formula  symmetry  case  functional  remark  result  lab value
ScIn2AlO6  Cm  +2% biaxial strain in the (010) plane, other dimensions held  SevenNet-0+D3(BJ) (machine-learned potential)  -  energy relative to the unstrained cell 9.052 meV/atom; mean in-plane stress, positive in tension 5.741 GPa  -
monoclinic Ge4 Pd3 Pt1  Pm, No. 6  lattice parameters set to PtNi₃Ge₄ values  GGA-PBE  -  density of states within about 0.2 eV of the Fermi level 0.254 states/eV per atom  -
tetragonal Bi2 Mn1 Sr1  I4̄m2, No. 119  +1.5% uniaxial strain parallel to [110]  B3LYP  doubtful: the step to a band edge, which was taken from another method's bands, may not hold here  calculated smallest direct gap 1.046 eV  -
monoclinic Ag1 Cu1 Hf4  C2/m, No. 12  -  GGA-PBEsol  -  shortest distance from Cu to its first shell of neighbours 2.844 Å; longest distance from Cu to its first shell of neighbours 3.175 Å  -
CuPt-ordered InAlP₂  -  +0.75% uniaxial strain parallel to [112̄0]  PET-OMat-S+D3(BJ) (machine-learned potential)  -  volume 23 Å³/atom  -
cubic lead hafnate  Pm3̄m, No. 221  -  PW91  -  calculated band gap 2.4 eV  PbHfO3 (perovskite, Pbam): band gap 3.4 eV (optical measurement)
trigonal Cd2 S1 Se1  P3m1, No. 156  biaxially strained by +2.25% in the (0001) plane  GGA-PBEsol  -  volume 27 Å³/atom  -
Mo4SSeTe6  Pm  -  PBE+D3(BJ)  -  formation energy -0.4 eV/atom  -